Simulation summary

intermetallic Y<sub>2</sub>ScCu (space group P4mm) / PET-OMat-S (machine-learned potential) (remark: without LO-TO splitting) / top optical phonon: 167 cm-1
OsBiSb (osmium bismuth antimonide) (space group Pmn2<sub>1</sub>) / r2SCAN meta-GGA (remark: without LO-TO splitting) / top optical phonon: 221 cm-1
InBr<sub>2</sub>Cl (space group C2) / HSE06+D3 / theoretical band gap: 4.02 eV
intermetallic MoCu (space group Pmma) / HSE06 hybrid DFT / volume: 13.7 Å³/atom
B<sub>5</sub>PAsSb<sub>3</sub> (space group R3m), +1.5% equibiaxial strain in (10-10) / r2SCAN meta-GGA (remark: without LO-TO splitting) / top optical phonon: 725 cm-1
K<sub>4</sub>ZnSb<sub>2</sub> (potassium zinc antimonide) (space group R-3m) / DFT (PBEsol) / bulk modulus: 14 GPa
NaHgSb (sodium mercury antimonide) (space group P4/nmm) / r2SCAN meta-GGA / energy of formation: -0.27 eV/atom
SbSeCl (space group C2/m), +2% equibiaxial strain in (100) / HSE06+D3 (remark: without LO-TO splitting) / top optical phonon: 241 cm-1
intermetallic WPtNi<sub>2</sub> (space group I-4m2) / PET-OMat-S (machine-learned potential) / energy of formation: -0.19 eV/atom
Cu<sub>2</sub>MgSiS<sub>4</sub> (space group Pc) / HSE12s / theoretical smallest direct gap: 3.484 eV; vs lab value: Cu2MgSiS4 (Pmn21): optical gap 3.2 eV (at an unstated temperature, by diffuse reflectance)
L12 VPt<sub>3</sub>, -1.5% uniaxial deformation along [001] / r2SCAN meta-GGA / density: 17.92 g/cm³ / mean distance to the nearest neighbour: 2.743 Å / shortest distance from V to its first shell of neighbours: 2.743 Å / longest distance from V to its first shell of neighbours: 2.771 Å / mean transverse strain: 0.529 %
AgCoPd<sub>2</sub>As<sub>2</sub> (silver cobalt palladium arsenide) (space group P-4m2) / AM05 / net moment: 0.20 μB/atom
BaCdOSe (space group P6<sub>3</sub>mc) / PBEsol+D3 / energy of formation: -1.77 eV/atom
C<sub>4</sub>F<sub>12</sub>P<sub>2</sub> (space group P-1), at 1.5 gigapascals / DD-PBE0 / theoretical smallest direct gap: 7.305 eV
intermetallic Ca<sub>3</sub>Zn<sub>2</sub>Ga (space group P4/mmm), +1% equibiaxial strain in (100) / r2SCAN+SOC / density of states within about 0.2 eV of the Fermi level: 0.496 states/eV per atom / energy relative to the unstrained cell: 0.968 meV/atom / mean in-plane stress, positive in tension: 0.715 GPa
Sn<sub>4</sub>CdTe<sub>5</sub> (tin cadmium telluride) (space group I4/m) / PET-OMat-S (machine-learned potential) / bulk modulus: 40 GPa
WTi<sub>2</sub>VC<sub>4</sub> (tungsten titanium vanadium carbide) (space group Pmm2) / r2SCAN meta-GGA / density of states within about 0.2 eV of the Fermi level: 0.771 states/eV per atom
MgAl<sub>2</sub>Se<sub>4</sub> (magnesium aluminum selenide) (space group I-42m) / r2SCAN meta-GGA / mean electron mass: 0.22 m_e
C16 Zr<sub>2</sub>Ni / HISS+SOC / theoretical band gap: 0.00 eV; vs lab value: band gap 0 eV (a metal, no gap)
WMoGeSi<sub>3</sub> (space group Amm2) / HSEsol / density of states within about 0.2 eV of the Fermi level: 0.055 states/eV per atom
V6C3N2 (space group C2/m) / r2SCAN meta-GGA / theoretical band gap: 0.00 eV
TiNi<sub>2</sub>Si (titanium nickel silicide) (space group Fm-3m) / r2SCAN meta-GGA / density of states within about 0.2 eV of the Fermi level: 0.578 states/eV per atom / mean Fermi velocity: 3.216 10⁵ m/s
delafossite PdCoO<sub>2</sub>, under +3.6% shear between [11-20] and [1-100] / DFT (PBEsol) / density of states within about 0.2 eV of the Fermi level: 0.193 states/eV per atom / mean Fermi velocity: 4.421 10⁵ m/s / Drude plasma energy (mean over directions): 3.561 eV / resistivity times mean free path, ρλ (mean over directions): 22.56 10⁻¹⁶ Ω m² / energy relative to the unstrained cell: 3.615 meV/atom / shear stress: 3.337 GPa; vs lab value: unstrained PdCoO2 (R-3m): plasma energy 4.09 eV (single crystal, in the basal plane, Drude fit to the optical conductivity)
Li<sub>2</sub>CdSiTe<sub>4</sub> (space group I-42m) / HSE06 hybrid DFT (remark: doubtful) / hole mass (harmonic mean over directions): 0.430 m_e